Computed values

formula	symmetry	case	theory	remark	result	measured
HfTi3O8	P422	on the lattice of HfZr3O8	HSE06 hybrid DFT	-	computed smallest direct gap 3.311 eV; median energy of the optical transitions 7.408 eV	-
C16H4Cl4N4	P-1	-	DSH	-	computed smallest direct gap 3.181 eV	-
3R-gallium(II) selenide	-	+0.8% uniaxial strain along [1-100]	SOGGA	-	computed smallest direct gap 0.850 eV	unstrained GaSe (R3m): band gap = 2.0 eV
strontium orthostannate	P2_1/c	+0.8% uniaxial strain along [010]	PBE0	-	computed smallest direct gap 4.798 eV	unstrained Sr2SnO4 (Cmce): optical gap = 4.6 eV (roughly, at an unstated temperature, by optical absorption)
InGaAlS3	Cm	-	HSE06+D3(BJ)	-	computed smallest direct gap 2.397 eV	-
CsRbPdC2	P3m1	-	HSE06 hybrid DFT	-	computed smallest direct gap 2.549 eV	-
In3Al2PSb4	C2	+3% biaxial strain in the (001) plane, other dimensions held	DFT (PBEsol)	doubtful: the gap is so narrow that the bands may be crossed or inverted	computed smallest direct gap 0.038 eV	-
C8H8Br4	P2_1/c	-	DD-PBE0	-	computed smallest direct gap 5.779 eV	-
NaIF	I4/mmm	-	DFT (PBEsol)	doubtful: the gap is so narrow that the bands may be crossed or inverted	computed smallest direct gap 0.490 eV	-
La2Y3ScSe9	P3m1	-	HSE06 hybrid DFT	-	computed smallest direct gap 2.034 eV	-
Li3AuTe2	I4_132	-	HSE06 hybrid DFT	-	computed smallest direct gap 2.333 eV	-
HfZrPtS6	P3m1	-	HSE06+D3(BJ)	-	computed smallest direct gap 2.049 eV	-